DFT results

With MACE-MPA-0 (machine-learned potential), we obtain for In4PN2Sb (space group I-4) a formation energy per atom of 0.08 eV per atom.

With LDA, we obtain for Ti2Mo2GeSi (space group P4mm) a density of states within about 0.4 eV of the Fermi energy of 0.900 states/eV per atom.

Calculations on AlB2-type VB2 (space group P6/mmm) with PET-MAD-S 1.6 (machine-learned potential) yield a formation energy per atom of -0.80 eV per atom. In experiments on VB2 (P6/mmm), the formation enthalpy is -203.7 kJ/mol (298 K, phase equilibria).

With PET-OMAD-S (machine-learned potential), we obtain for Ag2AuIn (space group P3m1) an elastic modulus C44 of 34.91 GPa, a highest phonon frequency at q = 0 for the cell used in the calculation of 166.2 cm^-1, a Poisson's ratio νH in the Hill approximation of 0.385, a longitudinal wave velocity of the polycrystalline aggregate of 3.326 km/s, a vt (polycrystal) of 1.441 km/s and a θD from the mean sound velocity of 184.4 K.

With HSE06, we obtain for Mg2LaSmCu4 intermetallic (space group P-6m2) (1 + 1 superlattice) a calculated Eg of 0.00 eV.

Calculations on the hafnium zirconium cadmium carbide HfZrCdC (space group C2/m) (2 + 2 superlattice) with r2SCAN yield a volume per atom of 17.4 Å³/atom.

Calculations on L12 TiPt3 with rev-vdW-DF2 yield a volume per atom of 15.1 Å³/atom. As measured, it has a volume of 14.80 Å³/atom (diffraction).

With LDA, we obtain for the calcium magnesium hydride Ca2MgH6 (space group P-3m1) a volume per atom of 9.7 Å³/atom.

Calculations on the manganese tungsten oxide MnWO4 (space group P2/c) with PBEsol+DMFT (remark: not the ground state) yield a maximum PM-phase persistent d-shell moment of 4.815 μ_B and a max. d-shell μ_inst of 4.835 μ_B.

With GAM, we obtain for the manganese oxide Mn6O (space group P-31m) a calculated Eg of 0.00 eV.

Calculations on Mg2Cd4AlGa (space group Amm2) (1 + 1 superlattice) with PBEsol (remark: doubtful: the cells may differ in a second way, such as a distortion that only some of them made, so their differences needn't come from the stated change) yield a density of states within about 0.4 eV of the Fermi energy of 0.316 states/eV per atom.

Calculations on Zr8Rh2CuAg (space group Pmmm) (1 + 1 superlattice) with PET-OMAD-S (machine-learned potential) yield a volume per atom of 19.1 Å³/atom.